DFT results

1. Hf2TaC2N (P-3m1), (01-13) face: r2SCAN meta-GGA γ_surf 2.09 J/m2
2. LaPtAl (P-6m2): r2SCAN meta-GGA mean atomic volume 23.4 Å3/atom
3. tetragonal cupric ferrite: HSE06 hybrid DFT theoretical band-gap energy 2.15 eV
4. Hf2TaC (P-3m1): r2SCAN meta-GGA mean atomic volume 16.8 Å3/atom
5. CaTh2Sc (R-3m): r2SCAN meta-GGA mean atomic volume 31.7 Å3/atom
6. Sc2MnAlBi (P4/nmm): r2SCAN+rVV10 mass density 5.73 g/cm³, decomposition energy ΔEd (compound minus competing phases) 113 meV atom⁻¹, crystal binding energy relative to isolated atoms 4.11 eV per atom, DOS(EF) 0.34 per eV per atom
7. Ta3Bi5 (Pmma): r2SCAN+rVV10 formation enthalpy 0.06 eV per atom
8. anatase TiO2 (I41/amd), no spin: r2SCAN+U+rVV10 mean atomic volume 11.4 Å3/atom [observed: TiO2 (I41/amd): volume = 11.36 Å³/atom (diffraction)]
9. Ti4MnIn2Al (P4/mmm), (111) face: r2SCAN meta-GGA WF 4.09 eV
10. BaSrGa2Se5 (P-1): r2SCAN meta-GGA theoretical band-gap energy 2.61 eV
11. Ni5FeTe4 (Pc): r2SCAN meta-GGA mean atomic volume 18.6 Å3/atom
12. MgTa2N4 (Cc): B3LYP total magnetic moment per atom 0.00 μB per atom
13. FePt (iron platinum) (Imma): r2SCAN meta-GGA shear modulus G 84 GPa, E 223 GPa [observed: FePt (P4/mmm): shear modulus = 90.5 GPa (293 K, electromagnetic acoustic resonance), Young's modulus = 237.2 GPa (293 K, electromagnetic acoustic resonance)]
14. LiI (lithium iodide) (Fm-3m): r2SCAN meta-GGA shear modulus G 14 GPa, E 34 GPa [observed: shear modulus = 10.89 GPa (rock salt, single crystal, 295 K, Hill average of single-crystal constants, ultrasonic pulse), Young's modulus = 27.45 GPa (NaCl structure, polycrystal, 298 K, Voigt-Reuss-Hill average of single-crystal constants, from single-crystal elastic constants)]
15. SrCaHf2Ta4O12 (Pmmm): r2SCANh mean atomic volume 12.5 Å3/atom
16. TiIrF5 (I-4): r2SCAN+U mass density 5.12 g/cm³, decomposition energy ΔEd (compound minus competing phases) 156 meV atom⁻¹
17. LaYNi2Te5 (P2/m): r2SCAN+rVV10 maximum atomic magnetic moment μ_max 0.69 μ_B, net magnetization 0.01 T, absolute value of the spin polarization at EF 5 %
18. SrScO2 (P4/mmm): r2SCAN meta-GGA mean atomic volume 17.1 Å3/atom
19. TiMoFe4 (F-43m), (111) face: r2SCAN meta-GGA γ_surf 2.64 J/m2
20. IrCuSi2 (P-6m2): r2SCAN meta-GGA total magnetic moment per atom 0.00 μB per atom
21. Ca2Cu5N3 (P1): r2SCAN meta-GGA formation enthalpy -0.35 eV per atom
22. MoSeS (molybdenum sulfoselenide) (P-3m1): HSE06 hybrid DFT theoretical minimum direct band gap 1.99 eV, theoretical SOC-corrected band gap 1.29 eV [observed: MoSeS (P3m1): optical gap = 1.68 eV (film, 1 layer, photoluminescence)]
23. Ti2RuO6 (P-42_1m): r2SCAN+U maximum atomic magnetic moment μ_max 0.98 μ_B, net magnetization 0.00 T, magnetic energy difference ΔE = E_other − EFM (lowest-energy other order) -174 meV per magnetic atom
24. LiGaS2 (lithium gallium disulfide) (I-42d), (001) face: r2SCAN meta-GGA γ_surf 0.49 J/m2